Simulation summary

Al4PAs2Sb (No. 160) / r2SCAN / lowest zone-center optical phonon frequency (negative if imaginary) 52.96 cm^-1 / directionally averaged lattice thermal conductivity κ_L at 300 K 37.06 W/(m K) / lattice contribution to the thermal conductivity normal to the c axis at 300 K 44.96 W/(m K) / mean phonon thermal conductivity κ_ph at 300 K, excluding phonon-isotope scattering 37.45 W/(m K)
VAu (Pmma) / LDA / isotropic aggregate V_S 1.925 km/s / Debye temperature from elastic wave velocities 265.7 K
orthorhombic SnS (No. 62) / LDA / calculated E_g^dir 0.676 eV; vs measured: smallest direct gap = 1.3 eV (alpha-SnS, orthorhombic Pnma, single crystal, 300 K, spectroscopic ellipsometry)
VW2C2 (No. 71) / SevenNet-l3i5 (machine-learned potential) / shear modulus (VRH average) 73.98 GPa / E_Hill 203.2 GPa / ν (Hill average) 0.373 / longitudinal sound speed in the polycrystalline material 5.294 km/s / isotropic aggregate V_S 2.382 km/s / Debye temperature from elastic wave velocities 356.7 K
Ba2AgSi (No. 160) / PBEsol / lowest zone-center optical phonon frequency (negative if imaginary) 61.04 cm^-1
Mg2CdZnSeS3 (No. 8) / HISS / calculated band gap 3.3 eV
Cu2TiP2 (No. 164) / PET-OMAD-S (machine-learned potential) / formation energy from the elements -0.6 eV atom⁻¹
Ba2Zn2PSbF2 (No. 99) / PET-MAD-S 1.6 (machine-learned potential) / formation energy from the elements -2.1 eV atom⁻¹
ScZr4Cu (No. 123) / MS0 / formation energy from the elements -0.1 eV atom⁻¹
rutile GeO2 (P42/mnm), +0.8% uniaxial strain along [110] / r2SCAN / calculated E_g^dir 2.354 eV; vs measured: unstrained GeO2 (rutile, P42/mnm): band gap = 4.68 eV
Rb2Mg2H4ClF (No. 139) / PBEsol / calculated band gap 1.9 eV
HfMoN2 (No. 59) / HSE06 / cell volume per atom 11 Å³ per atom
AgAlS2 (P-4m2), at 1 GPa / PBEsol / ε(0) 8
Ti2PdNi3Al2 (No. 115) / MACE-MPA-0 (machine-learned potential) / cell volume per atom 13 Å³ per atom
Al4P3As (P-4m2), +1% biaxial strain in the (001) plane / r2SCAN / lattice constant a 3.945 Å / c-axis length 10.93 Å / calculated density 2.692 g cm⁻³ / average nearest-neighbor distance ⟨d_NN⟩ 2.393 Å / d_min(P–first shell) 2.385 Å / longest P–X distance (X = first-shell neighbor) 2.387 Å
L12 Ni3Al, +1.6% biaxial strain in the (001) plane, other dimensions held / HSE06 / lowest zone-center optical phonon frequency (negative if imaginary) 201.4 cm^-1
Cs3RbN6Br2 (No. 75) / AM05 (remark: doubtful) / average electron effective mass 0.69 m_0
Ca3YAl8 (No. 156) / HSE06 (remark: doubtful: it includes the strain energy of another functional's geometry) / formation energy from the elements -0.4 eV atom⁻¹
Bi2STeSe (No. 10) / r2SCAN+rVV10 / calculated density 7.259 g cm⁻³ / average nearest-neighbor distance ⟨d_NN⟩ 2.904 Å / lattice constant a 7.214 Å / b-axis lattice constant 4.178 Å / c-axis length 10.20 Å / lattice angle β of the conventional cell 102.3 degrees
Fe6ZnGe (P4/mmm), -1.6% biaxial strain in the (001) plane / PBEsol+SOC / density of states within about 0.2 eV of the Fermi energy 0.548 states/eV per atom / largest on-site spin moment 2.430 μB / maximum magnitude of the site-projected orbital moment 0.064 μB
PdAuZn (No. 8), -0.75% biaxial strain in the (001) plane / r2SCAN / lowest zone-center optical phonon frequency (negative if imaginary) 69.66 cm^-1
Mg2FeH6 (No. 225) / PBEsol / ν (Hill average) 0.194 / longitudinal sound speed in the polycrystalline material 7.710 km/s / isotropic aggregate V_S 4.753 km/s / Debye temperature from elastic wave velocities 813.5 K
Ca2IrRhN2 (No. 47) / r2SCAN+SOC / cell volume per atom 16 Å³ per atom
PtHgS2 (No. 156) / SCAN+rVV10 / cell volume per atom 23 Å³ per atom